Formula & Symmetry & Functional & Result & measured \\
\hline
rubidium metaborate & R-3c, no. 167 & optB86b-vdW & volume 15.9 A^3/atom & volume 16.12 Å³/atom (293 K, diffraction) \\
alpha-titanium sesquioxide & - & r2SCAN+D4 & K$_{0}$ 234 GPa & bulk modulus 206 GPa (powder, synchrotron X-ray diffraction in a diamond anvil cell) \\
scheelite-type calcium molybdate & - & AM05 & volume 13.0 A^3/atom & volume 12.99 Å³/atom (298 K, diffraction) \\
antimony telluroiodide & C2/m, no. 12 & MS2 & lattice parameter along the a axis 14.344 angstrom; lattice parameter b 4.238 angstrom; c-axis lattice parameter 9.442 angstrom; interaxial angle β 130.56 degrees & a = 13.698, b = 4.229, c = 9.191 Å (monoclinic, single crystal, single-crystal XRD, on the paper's own axes) \\